crystal & symmetry & system & theory & mean atomic volume [Å^3/atom] & measured \\
\hline
InGaO3 & R-3, #148 & - & SevenNet-0 (machine-learned potential) & 11.6 & InGaO3 (P63/mmc): volume = 11.42 Å³/atom (diffraction) \\
Zr3Al3C5 & P63/mmc, #194 & +1% uniaxial strain along [0001] & DFT (r2SCAN) & 12.3 & - \\